With PBE, we obtain for RuTiO₄(010) surface in Cmmm (13.3 Å thick film) a work function of 5.9 eV.
Calculations on ZrPbSe₂S in Cm with PBE (remark: doubtful: it includes the strain energy of another functional's geometry) yield an energy of mixing from PbZrS3 and PbZrSe3 in the R3m structure of -12.92 meV/atom.
Calculations on antifluorite Li₂Te(110) surface (11.5 Å thick film) with vdW-DF-cx yield an electron affinity of 2.1 eV.
Calculations on the (010) surface of TiMo2 in P21/m (11.0 Å film) with PBEsol yield a density of states within about 0.2 eV of the Fermi level of 1.015 states/eV per atom.
With PBE, we obtain for rutile VO₂ in P4₂/mnm a density of states within about 0.2 eV of the Fermi level of 0.513 states/eV per atom, a spin polarisation near the Fermi level of 96.60 % and a largest spin moment on one atom of 1.051 μB.
With PBEsol, we obtain for a neutral single vacancy in Au (27-atom simulation cell) a mean outward shift of the defect site's first shell of neighbours of -0.054 Å and a largest shift of a host atom of 0.054 Å.
Calculations on Ta substituting for Nb (next to 6 S) in Nb2S3Se in P3m1 (1 in 8) with PBE+D3(BJ) (remark: doubtful) yield a density of states within about 0.4 eV of the Fermi level of 0.670 states/eV per atom.
With PBEsol, we obtain for Ta₂HfSi₆(001) surface in C222 (13.3 Å thick film) a work function of 4.2 eV.
With optB86b-vdW, we obtain for a 2D form of Mo₂WS₆ in Cm (1-layer) an electron affinity of 4.3 eV.
With PBEsol, we obtain for a neutral gallium vacancy in ordered Al₀.₅Ga₀.₅N in Cm (biaxially strained by -1% in the (11-20) plane, cell of 32 atoms) a mean outward shift of the defect site's first shell of neighbours of 0.123 Å and a largest shift of a host atom of 0.146 Å.
With PBE+D3(BJ), we obtain for a sheet of β-HfNBr in R-3m (1 layer) a cleavage energy of 0.3 J/m².
With HSE06@PBE, we obtain for pyrite-type ZnSe₂(110) surface in Pa-3 (4.4 Å thick film) a calculated band gap of 1.9 eV.
With PBEsol, we obtain for zirconium-site hafnium in WZrC₂ in R-3m (1/7 substitution) a density of states within about 0.4 eV of the Fermi level of 0.293 states/eV per atom.
With PBE, we obtain for LaYAl2O6 in R32 a calculated widest gap near the Fermi level of 4.548 eV and a calculated gap between filled and empty levels of 4.548 eV.
Calculations on a neutral copper vacancy (site 3 of 3) in Cu₃CdO₄ in P3m1 (32-atom simulation cell) with PBE+D3(BJ) yield a density of states within about 0.4 eV of the Fermi level of 0.840 states/eV per atom, a spin polarisation near the Fermi level of -27.89 %, a net spin moment of the cell of 8.871 μB and a largest spin moment on one atom of 0.520 μB.
With r2SCAN, we obtain for Zn₂CdTe₃(100) surface in I-4m2 (4.4 Å thick film) an electron affinity of 3.1 eV.
With PBEsol, we obtain for indium-site cadmium in ordered Sc₀.₅In₀.₅N in P4/mmm (1/8 substitution) a lattice constant a of 3.224 Å, a lattice constant c of 4.602 Å, a mean distance from the doped site to its 6 nearest neighbours of 2.339 Å and a change in volume per atom of 0.163 %.
With rev-vdW-DF2, we obtain for a neutral sulfur vacancy (site 3 of 3) in MoHfS₃Te in P3m1 (24-atom cell, chemical potentials of the pure elements) a formation energy of 3.6 eV.
Calculations on Ni₂Fe₃(001) surface in Immm (13.3 Å thick film) with PBE yield a work function of 4.4 eV.
With PBE, we obtain for a neutral tellurium vacancy (site 3 of 3) in ordered CdS₀.₁₂₅Se₀.₁₂₅Te₀.₇₅ in Pmm2 (32-atom simulation cell) a mean outward shift of the defect site's first shell of neighbours of -0.129 Å and a largest shift of a host atom of 0.883 Å.
With PBE+D3(BJ), we obtain for Pb substituting for In in CuPt-ordered InGaAs2 in R3m (1 in 7) (remark: doubtful: it includes the strain energy of another functional's geometry) a substitution energy of 1.3 eV.
Calculations on a neutral hafnium antisite on the gallium site in Ga₂AgHf in P4/mmm (32-atom simulation cell) with PBE yield a density of states within about 0.4 eV of the Fermi level of 0.434 states/eV per atom.
Calculations on In2Al3P3As2 in R3m with PET-MAD-S 1.6 (machine-learned potential) yield an elastic constant C44 of 31.86 GPa, a Poisson's ratio (Hill average) of 0.274, a Vickers hardness (empirical estimate) of 5.487 GPa, a longitudinal speed of sound in a polycrystal of 5.462 km/s, a transverse speed of sound in a polycrystal of 3.050 km/s and an elastic Debye temperature of 352.8 K.
With WC, we obtain for zircon-type BNbO₄(110) surface (8.7 Å thick film) an electron affinity of 5.1 eV.
Calculations on wurtzite GaAs(10-10) surface in P6₃mc (10.6 Å thick film) with PBE+D3 yield an electron affinity of 4.1 eV. When GaAs (F-43m) is measured, the electron affinity is 4.07 eV (300 K).
Calculations on a sheet of HfSe2 in P63/mmc (4 layers) with PBE+D3(BJ) (remark: doubtful: the cell may not be fully relaxed) yield a cleavage energy of 0.4 J/m².
Calculations on ordered Cd₀.₅Zn₀.₅Te(110) surface in I-42d (8.9 Å thick film) with PBEsol yield a surface energy of 0.3 J/m².
With r2SCAN, we obtain for molybdenum-site niobium in MoSiC₂ in P3m1 (doped with 25% niobium) a density of states within about 0.4 eV of the Fermi level of 0.287 states/eV per atom.
With r2SCAN, we obtain for tellurium-site antimony (next to 2 Cd, 1 Mg and 1 Zn) in ordered Mg₀.₂₅Cd₀.₅Zn₀.₂₅Te in Amm2 (1/16 substitution) a substitution energy of 2.0 eV.
With rev-vdW-DF2, we obtain for Se₃S in Im-3m a volume of 22 Å³ per atom.
Calculations on ordered In₀.₅Al₀.₅N(11-20) surface in R3m (6.6 Å thick film) with HSE06@PBE yield a calculated smallest direct gap of 2.158 eV. As measured, In0.5Al0.5N (alloy, wurtzite, P63mc) has an optical gap of 2.56 eV (film, sputtered on sapphire, degenerate n-type 10^20-10^21 cm-3, Burstein-Moss shifted).
Calculations on AlSb in Cmcm with PBEsol yield a volume of 23 Å³ per atom. As measured, AlSb (F-43m) has a volume of 28.86 Å³/atom (diffraction).